[r2SCAN, from the Fermi surface] Y₂Ir₃Al₉ (space group Cmcm, #63): mean plasma frequency = 3.29 eV
[r2SCAN, from the Fermi surface] HfFeAl (space group Cmcm, #63): mean plasma frequency = 2.99 eV
[r2SCAN, from the Fermi surface] ThAl₂ (space group I4₁/amd, #141): mean plasma frequency = 1.59 eV
[PBEsol, from the Fermi surface] MnP-type nickel monosilicide (space group Pnma, #62): mean plasma frequency = 5.32 eV [experiment: plasma energy = 3.8 eV (Drude fit to optical constants)]
[r2SCAN, from the Fermi surface] MnFeCo₂ (space group Fm-3m, #225): mean plasma frequency = 3.20 eV
[r2SCAN, from the Fermi surface] ScNi₅ (space group F-43m, #216): mean plasma frequency = 3.24 eV
[r2SCAN, from the Fermi surface] BaAl₄ (space group Cmcm, #63): mean plasma frequency = 2.46 eV
[r2SCAN, from the Fermi surface] LuCo (space group Pm-3m, #221): mean plasma frequency = 3.66 eV
[r2SCAN, from the Fermi surface] TiCoCu2 (space group Pmmn): mean plasma frequency = 2.64 eV
[r2SCAN, from the Fermi surface] NiSn (space group P6₃/mmc, #194): mean plasma frequency = 7.00 eV
[r2SCAN, from the Fermi surface] ThNi5 (space group P6/mmm): mean plasma frequency = 3.66 eV
[r2SCAN, from the Fermi surface] W2OsRh3 (space group Pmn21): mean plasma frequency = 4.47 eV
[r2SCAN, from the Fermi surface] HfNi (space group Pnma, #62): mean plasma frequency = 3.32 eV
[r2SCAN, from the Fermi surface] Ta₂IrAl₃ (space group R-3m, #166): mean plasma frequency = 3.69 eV
[r2SCAN, from the Fermi surface] Cu₂Al₃ (space group P-3m1, #164): mean plasma frequency = 6.22 eV